## KLiCdO<sub>2</sub> [P2<sub>1</sub>/c]
HSE06 results
computed energy band gap: 2.9 eV

## BiScO3 [C2/c]
HSE06 results
computed energy band gap: 4.0 eV

## CsWO<sub>3</sub>F [Cm]
DD-r2SCANH with spin-orbit coupling results
computed energy band gap: 4.3 eV

## KMn<sub>2</sub>SbSe [Cmcm]
r2SCAN+rVV10 results
computed energy band gap: 1.2 eV

## SnB<sub>4</sub>O<sub>7</sub> [P2<sub>1</sub>2<sub>1</sub>2]
r2SCAN+rVV10 results
computed energy band gap: 4.2 eV

## CaCdI<sub>4</sub> [P2/m]
HSE06 results
computed energy band gap: 3.3 eV

## CsPd<sub>5</sub>SnS<sub>2</sub> [P4/mmm]
r2SCAN+rVV10 results
computed energy band gap: 0.0 eV

## Li2NbN2 [P63/mmc]
r2SCAN results
computed energy band gap: 0.0 eV

## MoAgZn<sub>8</sub> [P-3m1]
r2SCAN results
computed energy band gap: 0.0 eV

## Cs2I5Br [Cm]
G0W0 with spin-orbit coupling results
computed energy band gap: 3.1 eV

## Ge<sub>2</sub>SiTe<sub>3</sub> [P3m1]
r2SCAN results
computed energy band gap: 0.4 eV

## Th3N4 [R-3m]
HSE06 results
computed energy band gap: 2.4 eV
measured: band gap 1.7 eV

## BaMn<sub>2</sub>As<sub>2</sub> [I4/mmm]
HSE06 results
computed energy band gap: 1.0 eV
measured: band gap 0.86 eV (single crystal, infrared transmission)

## PdF<sub>4</sub> [Fdd2]
r2SCAN results
computed energy band gap: 1.3 eV

## AgInS<sub>2</sub> [R-3m]
HSE06 results
computed energy band gap: 0.9 eV
measured: AgInS2 (tetragonal chalcopyrite, I-42d): band gap 1.87 eV

## gamma-Ag<sub>3</sub>SI
DD-RSH-CAM with spin-orbit coupling results
computed energy band gap: 1.7 eV
measured: Ag3SI (β, Pm-3m): optical gap 1.11 eV (298 K, annealed, photoacoustic spectroscopy)